Computed values

## MgLa₂P₂Te (P6̄m2, no. 187)
PET-OMat-S (machine-learned potential) results
remark: without LO-TO splitting
highest-frequency Γ mode without LO–TO splitting: 486 cm-1

## RuNiBi2 (P-3m1)
MACE-MPA-0 (machine-learned potential) results
remark: without LO-TO splitting
highest-frequency Γ mode without LO–TO splitting: 154 cm-1

## ordered Hg₀.₅Zn₀.₅Te (P4̄m2, no. 115)
MACE-MPA-0 (machine-learned potential) results
remark: without LO-TO splitting
highest-frequency Γ mode without LO–TO splitting: 149 cm-1

## LaRuSi (P4/nmm)
r²SCAN results
remark: without LO-TO splitting
highest-frequency Γ mode without LO–TO splitting: 352 cm-1

## CaFe2P2 (I4/mmm)
GGA-PBEsol results
remark: without LO-TO splitting
highest-frequency Γ mode without LO–TO splitting: 427 cm-1

## metacinnabar (mercury sulfide)
r²SCAN results
remark: without LO-TO splitting
highest-frequency Γ mode without LO–TO splitting: 161 cm-1
experiment: HgS (F-43m): highest zone-centre phonon = 177 cm⁻¹ (film, optical spectra)

## LaPb₂ (P6/mmm, no. 191)
r²SCAN results
remark: without LO-TO splitting
highest-frequency Γ mode without LO–TO splitting: 86 cm-1

## Sc₃Y₂N₅ (I4/mmm, no. 139)
GGA-PBEsol results
remark: without LO-TO splitting
highest-frequency Γ mode without LO–TO splitting: 629 cm-1